Calculated properties

BaCa(CO3)2 (P321) / DFT-r2SCAN / cell volume per atom: 13.3 Å^3/atom [experiment: volume = 13.41 Å³/atom (diffraction)]
LaFe2Si2 (I4/mmm) / DFT-PBEsol / cell volume per atom: 15.7 Å^3/atom
RbHoP2O7 (P21/c) / r2SCAN+rVV10 / shear elastic modulus: 26 GPa / E: 65 GPa
CdNTm3 (110) (Pm-3m) / DFT-r2SCAN / WF: 2.62 eV
AsScSe (Pnma) / a fit to the RPA's screening (on r2SCAN's bands) / screening parameter μ: 1.31 Å⁻¹
Cu2SSiTe3Zn (P1) / DFT-HSE06 / calculated Eg (direct): 1.74 eV / mass per unit volume: 5.37 g/cm^3 / decomposition energy (negative if stable): 29 meV per atom
HfO2 (Pca2_1) / PBE0 / Eg (PBE0): 6.85 eV [experiment: HfO2 (monoclinic, P21/c): band gap = 5.7 eV]
hexagonal NbSi2 (10-12) / DFT (LDA) / surface energy γ: 2.53 J m-2
LaZrPt (P4/nmm), (001) surface / DFT-r2SCAN / surface energy γ: 0.98 J m-2
O4SnZr (Cmmm), point defect Sc_Zr / r2SCAN, against HSE06's band edges / distance of the deepest charge transition level from the closer band edge: 0.64 eV / acceptor transition level relative to the valence band maximum: 0.64 eV
Ge2LaRu2 (I4/mmm) / DFT-r2SCAN / mass per unit volume: 8.58 g/cm^3 / decomposition energy (negative if stable): -129 meV per atom / crystal binding energy relative to isolated atoms: 5.59 eV atom⁻¹ / D(EF): 0.38 per eV per atom
Hf4BC3 (Pm-3m) / DFT-r2SCAN / net magnetic moment μ: 0.00 μ_B/atom